Calculated properties

Formula	Symmetry	System	Method	Remark	Result	expt.
tetragonal CuIr2Hf	P4/mmm	-	DFT-PBEsol	-	Debye temperature (elastic) 345.4 K	-
rhombohedral AlInS3	R3c	-	MACE-MPA-0 (machine-learned potential)	-	E_form -0.7 eV/atom	-
monoclinic Lu6P3As2Bi	C2/m	-	DFT-r2SCAN	-	V/N 23 Å3/atom	-
Pt4ZrSTe9	Cm	-	DFT (LDA)	doubtful: it includes the strain energy of another functional's geometry	E_form -0.4 eV/atom	-
orthorhombic AlTlCu2Se4	Aem2	-	DFT (LDA)	-	calculated band gap 0.0 eV	-
tetragonal WTiN	P4/nmm	-	HSE03	-	V/N 12 Å3/atom	-
CdGa2S2Se2	P1	on the lattice of MnGa2S2Se2	DFT-r2SCAN	-	calculated lowest direct band-gap energy E_dir 2.360 eV	-
rock-salt BaS	Fm-3m	+2.4% biaxial strain in the (111) plane	GW (G0W0@HSE06)	-	calculated lowest direct band-gap energy E_dir 4.020 eV	unstrained BaS (NaCl structure, Fm-3m): smallest direct gap = 3.94 eV (2 K, at X)
tetragonal Ga2AuRh2MnTi2	P-4m2	on the lattice of Ti2MnRh2CuGa2	PET-OMat-S (machine-learned potential)	-	single-crystal elastic constant C44 112.7 GPa; ν (Hill average) 0.366; longitudinal wave speed cL in a polycrystal 5.480 km s⁻¹; transverse acoustic velocity vT in polycrystalline form 2.517 km s⁻¹; Debye temperature (elastic) 352.2 K	-
cubic PtFe3O	Pm-3m	spins 120° order	DFT-PBEsol	-	magnetization M 0.0 Bohr magnetons per atom	-
RuCu	Pm-3m	-	DFT-r2SCAN	-	electronic DOS in a window of about ±0.2 eV centered on the Fermi energy 1.277 states/eV per atom; mean Fermi velocity ⟨vF⟩ 3.744 10⁵ m/s	-
hexagonal RuHfGe	P-62m	-	DFT-r2SCAN	-	V/N 16 Å3/atom	-
triclinic AlAsSSe3	P1	+1.6% uniaxial strain along [010]	QSGW	-	calculated lowest direct band-gap energy E_dir 3.073 eV	-
rhombohedral CsIO3	R3m	-	BLYP	-	mh* (harmonic average over directions) 1.274 m₀	-
TaCu5	Cmmm	-	r2SCAN+D3(BJ)-ATM	-	E_form 0.2 eV/atom	-
cubic AgPd4La	F-43m	-	DFT-r2SCAN	-	electronic DOS in a window of about ±0.2 eV centered on the Fermi energy 0.778 states/eV per atom; arithmetic mean of the Voigt and Reuss shear moduli 41.55 GPa; polycrystalline Young's modulus (Hill) 112.4 GPa; single-crystal elastic constant C11 172.4 GPa; single-crystal elastic constant C12 104.2 GPa; single-crystal elastic constant C44 47.38 GPa	-
monoclinic Hg3CuMg2O6	C2/m	-	DFT-HSE06	doubtful	calculated band gap 1.9 eV	-
cubic URb2Br6	Fm-3m	+3% biaxial strain in the (001) plane	DFT-r2SCAN	-	magnetization M 0.2 Bohr magnetons per atom	-
hexagonal MoFe2	P6_3/mmc	+1.5% biaxial strain in the (11-20) plane	vdW-DF2	doubtful	magnetization M 0.4 Bohr magnetons per atom	-
tetragonal HfSrO3	I4/mcm	+1.5% uniaxial strain along [110], other dimensions held	r2SCAN0	-	calculated lowest direct band-gap energy E_dir 6.734 eV	HfSrO3 (Pnma): band gap = 6.1 eV (film, spectroscopic ellipsometry)
orthorhombic Pd3Mg	Pmmn	at 3 GPa	DFT-PBEsol	-	V/N 15 Å3/atom	-
orthorhombic Ga2Ru	Fddd	+1% biaxial strain in the (001) plane, other dimensions held	DFT-HSE06	-	calculated band gap 0.6 eV	unstrained Ga2Ru (Fddd): band gap = 0.42 eV (thermal gap)
MoTi2S4Se2	P-3m1	-	DFT-HSE06	-	calculated band gap 0.0 eV	-
Co15AgSn4	P4/mmm	-	DFT-HSE06	-	calculated band gap 0.0 eV	-
rhombohedral YbRbSe2	R-3m	+0.5% biaxial strain in the (0001) plane	OFR2	-	V/N 29 Å3/atom	-
hexagonal AlCoPt	P6_3/mmc	-	RPA@PBEsol	doubtful: it includes the strain energy of another functional's geometry	ΔE (vs. C2/m phase) 159.6 meV atom⁻¹	-
tetragonal Mg3FeLu4	P4/mmm	on the lattice of Lu4FeZn3	DFT-PBEsol	-	single-crystal elastic constant C33 108.3 GPa; single-crystal elastic constant C44 60.43 GPa; ν (Hill average) 0.320; longitudinal wave speed cL in a polycrystal 4.077 km s⁻¹; transverse acoustic velocity vT in polycrystalline form 2.098 km s⁻¹; Debye temperature (elastic) 261.3 K	-
tetragonal Ti5N4	I4/m	-	DFT-r2SCAN	-	V/N 11 Å3/atom	-
tetragonal Al2Ga5Sb7	I-4m2	-	PET-MAD-S 1.6+D3(BJ) (machine-learned potential)	-	V/N 29 Å3/atom	-
trigonal Cr2InGaO8	P-3m1	-	DFT-PBEsol	-	ρ_calc 3.922 g/cc; mean NN distance 1.759 Å; cell parameter a 5.414 Å; unit-cell edge length c 6.949 Å; ⟨d⟩ from the Ga site to its 6 NNs 1.949 Å	-
monoclinic WHfSe4	P2/m	-	r2SCAN+rVV10	-	V/N 22 Å3/atom	-
cubic BN	-	-1% biaxial strain in the (111) plane	DFT-PBEsol	-	strain-induced change in total energy 4.176 meV atom⁻¹; average of the two in-plane principal stresses (tension taken as positive) -11.12 GPa	-